DFT-LDA run on PtRhB2 (I-4m2), at 4.5 GPa finished: atomic volume = 12.7 Å³/atom
GGA-PBEsol run on SrCa5O6 (C2/m), -1.5% isotropic strain within the (001) plane finished: static dielectric constant ε0 = 16.3
WC run on delafossite LaCuO2, uniaxial strain ε = +2% along [11-20] (remark: without LO-TO splitting) finished: highest-frequency Γ mode without LO–TO splitting = 642 1/cm [experimental value: unstrained LaCuO2 (3-layer polytype, R-3m): highest zone-centre phonon = 652 cm⁻¹ (powder, Raman)]
PET-MAD-S 1.6 (machine-learned potential) run on ordered Ga0.8Al0.2P0.6As0.4 (R3m) finished: bulk modulus = 72 GPa
GGA-PBEsol run on B2AlP2As (I-4m2) (remark: doubtful) finished: static dielectric constant ε0 = 11.2
HSE run on Na2BiInS4 (P2/m) finished: ΔEf = -0.88 eV atom⁻¹
PET-MAD-S 1.6 (machine-learned potential) run on Zr2P2O (C2/m) finished: atomic volume = 18.9 Å³/atom
HSE run on Hf2RhCu3 (P4mm), at 16 GPa finished: density of electronic states g(E) within roughly 0.2 eV on either side of the Fermi level = 0.373 states/eV per atom
WC run on AgSnI3 (P1) (remark: doubtful) finished: atomic volume = 34.9 Å³/atom
GGA-PBEsol run on tungsten monohydride (P63/mmc), -4.5% isotropic strain within the (0001) plane finished: atomic volume = 8.2 Å³/atom
r²SCAN run on CsCl-type LaAg (Pm-3m) finished: crystal density = 7.375 g/cc, ⟨dNN⟩ = 3.305 Å, length of lattice vector a = 3.816 Å, mean distance d_avg of the 8 nearest atoms from the Ag site = 3.305 Å [experimental value: a = 3.78 Å (CsCl type, 298 K)]
DFT-LDA run on LaAgZn2Al (Imm2) finished: atomic volume = 19.3 Å³/atom